CuScS₂ in P3m1 / HISS+SOC / computed energy gap: 2.5 eV; vs experimental value: band gap = 1.8 eV (optical absorption)
YGe₂TaO₈ in I4̄m2 / mTASK / computed energy gap: 5.0 eV
GaIn₃AsSb₃ in Pm / SCAN0 / computed energy gap: 0.6 eV
alpha-potassium tetrahydridoborate in F4̄3m / DSH / computed energy gap: 10.0 eV
PdGeS₃ in C2/m / B3PW91 / computed energy gap: 2.5 eV
rubidium hexafluoronickelate(IV) in Fm3̄m, cell parameters taken from Cs₂NiF₆ / HSE06 / computed energy gap: 4.5 eV
TiMnCoSn in F-43m, -1.5% biaxial strain in the (001) plane / HSE06 / computed energy gap: 0.9 eV
silicon(II) chloride in Pnma / HSE06+D3 / computed energy gap: 2.9 eV
Mg2TiO4 in C2/m, on the lattice of Mg2HfO4 / PBEsol / computed energy gap: 2.5 eV
Al₃B₂Sb₅ in Imm2 / r²SCANh / computed energy gap: 0.9 eV
Au₄V in Fmmm / AM05 / computed energy gap: 0.0 eV
Hf2Se3Te in Cm, at 4 GPa / rVV10 / computed energy gap: 0.0 eV